delta-NbNi3, (100) surface, 8.4-Å-thick slab | r²SCAN+rVV10 | work function: 4.85 eV
TiMoFe2 (space group P4/mmm), (110) surface, 6.3 Å film | GGA-PBE | work function: 4.46 eV
Mg3Au (space group P6_3/mmc), (0001) surface, 8.6-Å-thick slab | GGA-PBE | work function: 3.20 eV
TaNbC2 (space group R-3m), (11-20) surface, 4.7-Å-thick slab | LDA | work function: 4.39 eV
ZnIn2S4, free-standing 2D crystal | PW91 (remark: doubtful) | work function: 6.82 eV
YNbSe4 (space group P2/m), free-standing 2D crystal, 2 ML | vdW-DF | work function: 5.87 eV
LiFeP (space group P4/nmm), (100) surface, 9.1 Å film | r²SCAN (remark: doubtful) | work function: 4.33 eV
RhSi (space group P21/c), (010) surface, 9.2 Å film | LDA | work function: 4.83 eV
vacancy-ordered double perovskite Cs2WCl6, (111) surface, 6.1-Å-thick slab | GGA-PBEsol | work function: 3.87 eV
PtTe (space group R-3m), (11-20) surface, 5.9 Å film | vdW-DF-C09 | work function: 4.62 eV
TiO2, film, in (110) orientation,, thickness of about 10 Å, with substitution of the outermost O by S | r²SCAN | work function: 6.04 eV
Ti3Pt2NiGe3 (space group I-4m2), (100) surface, 8.3-Å-thick slab | r²SCAN | work function: 4.20 eV
TiCoSi (space group Pnma), (001) surface, 6.9-Å-thick slab | rev-vdW-DF2 | work function: 3.81 eV
MnFePdNi (space group P4mm), (110) surface, 5.7-Å-thick slab | GGA-PBEsol | work function: 4.61 eV
LaRuSi3 (space group I4mm), (100) surface, 4.3-Å-thick slab | GGA-PBE | work function: 4.10 eV
MgCuAl2, film, in (001) orientation,, thickness of about 7 Å, with substitution of the outermost Al by Tl | GGA-PBE | work function: 4.10 eV
TiTaSi4 (space group F222), (110) surface, 8.3-Å-thick slab | r²SCAN | work function: 4.19 eV
InGa2Sb3 (space group I-4m2), (100) surface, 6.6-Å-thick slab | GGA-PBEsol (remark: doubtful) | work function: 4.56 eV
Hf3CN2 (space group I4/mmm), (110) surface, 4.6 Å film | rev-vdW-DF2 | work function: 2.90 eV
rock-salt InN (space group Fm-3m), (110) surface, 11.7 Å film | GGA-PBE | work function: 4.46 eV
PdAuSn8 (space group C222), (010) surface, 11.5 Å film | GGA-PBEsol | work function: 4.09 eV
D1a MoNi4, (110) surface, 4.1-Å-thick slab | GGA-PBE | work function: 4.63 eV
SrCa (space group P4/mmm), (110) surface, 14.4-Å-thick slab | GGA-PBE | work function: 2.65 eV
C (space group R-3m), free-standing 2D crystal, 1 ML | GGA-PBE | work function: 4.40 eV; vs lab value: C (monolayer graphene, P63/mmc): work function = 4.62 eV (monolayer, photoemission low kinetic energy cutoff)